First-principles data

## diamond cubic elemental silicon [No. 227]
DFT (PBEsol) results
lattice parameter along the a axis: 5.432 Å
crystal density: 2.328 g/cm³
mean nearest-neighbor separation: 2.352 Å
smallest first-neighbour distance of silicon: 2.352 Å
longest Si–X distance (X = first-shell neighbor): 2.352 Å
lab value: a = 5.42 Å (diamond, 290 K), density 2.3 g/cm³ (298 K, rounded value)

## fluorite-type lutetium dihydride [No. 225]
DFT (PBEsol) results
electron-phonon mass enhancement parameter λ: 0.271
electron mean free path (EMFP) at room temperature: 11.78 nm

## CaAl2Ge2 [P-3m1]
revPBE+D3(BJ) results
formation energy per atom: -0.4 eV atom⁻¹

## CaCN2 [R-3m], at 8 GPa
PET-OMat-S (machine-learned potential) results
average volume per atom: 13 Å³/atom
lab value: CaCN2 (R-3m) at ambient pressure: volume 14.54 Å³/atom (diffraction)

## Nowotny–Juza lithium zinc arsenide
DFT-LDA results
average volume per atom: 16 Å³/atom

## Al1 N2 Y1 [No. 156]
PET-OMAD-S (machine-learned potential) results
Hill-averaged shear modulus G_H: 25.92 GPa
Hill-averaged Young's modulus: 72.77 GPa
second-order elastic constant C11: 175.9 GPa
second-order elastic constant C12: 85.06 GPa
second-order elastic constant C13: 105.5 GPa
second-order elastic constant C33: 197.1 GPa

## L11 PtAg [R-3m]
r2SCAN meta-GGA results
crystal density: 15.67 g/cm³
mean nearest-neighbor separation: 2.792 Å
lattice parameter along the a axis: 2.792 Å
cell parameter along the c axis: 14.26 Å
mean distance between the silver site and the 12 closest atoms: 2.832 Å

## ordered In₀.₅Ga₀.₅N [No. 160], uniaxially strained by -0.5% along [0001]
DFT (PBEsol) results
average lateral strain: 0.124 %